Computed values

PBEsol run on SnGe2SeTe2 (space group Cm), (010) surface, 4.2 Å film finished: IP = 4.58 eV
r2SCAN run on (110)-oriented Al₂Se₃ surface (space group Imm2), film thickness 10.9 Å finished: IP = 6.51 eV
r2SCAN run on okayamalite (Ca₂B₂SiO₇), (100) facet, film thickness 10.6 Å finished: IP = 6.25 eV
r2SCAN run on (010)-oriented ordered Cd₀.₆Hg₀.₄S₀.₂Te₀.₈ surface (space group P1), film thickness 9.0 Å finished: IP = 5.48 eV
rVV10 run on MgSn5Te6 (space group C2/m), (010) surface, 13.2 Å film finished: IP = 4.63 eV
optB86b-vdW run on (010)-oriented ordered Cs₀.₅Rb₀.₅InO surface (space group Cm), film thickness 7.1 Å (remark: doubtful: the cells may differ in a second way, such as a distortion that only some of them made, so their differences needn't come from the stated change) finished: IP = 3.42 eV
HSE12 run on InI2, (001) film, about 11 Å thick, with Br for the outermost I finished: IP = 6.67 eV
HSE06 run on (010)-oriented Ag₂CdSiSeTe₃ surface (space group Cm), film thickness 13.1 Å finished: IP = 5.72 eV
HSE06 run on (010)-oriented BiSO₃F surface (space group P2₁/m), film thickness 14.2 Å finished: IP = 7.10 eV
LDA run on (112̄0)-oriented Rb₂LiRhH₆ surface (space group P3̄m1), film thickness 5.9 Å finished: IP = 4.24 eV
r2SCAN run on (110)-oriented ordered RbCl₀.₈I₀.₂ surface (space group I4/mmm), film thickness 10.1 Å finished: IP = 5.75 eV
HSE12s run on (110)-oriented Lu₄Hf₃O₁₂ surface (space group P1̄), film thickness 7.8 Å finished: IP = 7.27 eV
LAK run on (110)-oriented CsK₂Sb surface (space group Fm3̄m), film thickness 12.1 Å finished: IP = 2.71 eV; vs measured: CsK2Sb (Fm-3m): ionisation energy 1.9 eV (film, photoemission threshold)
HISS run on AlOCl, sheet finished: IP = 9.74 eV
r2SCAN run on Tl₂Se₅, (010) surface slab, ca. 12 Å thick, outermost selenium exchanged for sulfur finished: IP = 4.98 eV
PBEsol run on (112̄0)-oriented CsCaSbCl₆ surface (space group P312), film thickness 10.5 Å finished: IP = 6.78 eV
HSE06+D3 run on CdI2-type CaI₂, nanosheet, 1 monolayer finished: IP = 7.43 eV
PBEsol run on (101)-oriented Rb₂PoCl₆ surface (space group I4/m), film thickness 17.9 Å finished: IP = 6.70 eV
HSE06 run on (100)-oriented BaZnO₂ surface (space group Pna2₁), film thickness 6.3 Å finished: IP = 4.02 eV
HISS run on (001)-oriented CaSe₂O₅ surface (space group C2/c), film thickness 5.4 Å finished: IP = 7.77 eV
HSE06 run on (001)-oriented Na₂HgF₄ surface (space group C2/m), film thickness 10.2 Å finished: IP = 7.83 eV
r2SCAN run on Cd2HgSeTe2 (space group Cm), (010) surface, 4.5 Å film finished: IP = 5.58 eV
HISS run on (001)-oriented Sr₂CrN₃ surface (space group P1̄), film thickness 6.0 Å finished: IP = 4.27 eV
HSE06 run on Zr3N4 (space group R-3m), (11-20) surface, 8.5 Å film finished: IP = 3.74 eV